Simulation summary

1. Sr6TiO8 (strontium titanium oxide) (Fm-3m): SevenNet-l3i5+D3(BJ) (machine-learned potential) average volume per atom 16.8 Å3/atom
2. Ba2Bi5As (barium bismuth arsenide) (Cm): GGA-PBEsol average volume per atom 34.7 Å3/atom
3. TiPt2 intermetallic (Immm): GGA-PBEsol average volume per atom 15.0 Å3/atom
4. YbCeSe3 (Cmcm): PET-OMat-S (machine-learned potential) average volume per atom 26.6 Å3/atom; vs experiment: volume = 25.98 Å³/atom (diffraction)
5. LiCdTi2Al2Ga2 (Fmm2): HSE average volume per atom 16.0 Å3/atom
6. PtPd5 intermetallic (P-6m2): EAM (force field) average volume per atom 14.8 Å3/atom
7. ordered In2Se0.5S0.5 (C2/m): BLYP average volume per atom 33.7 Å3/atom
8. FeOsAl4 (Pmc21): PET-OMat-S (machine-learned potential) average volume per atom 13.7 Å3/atom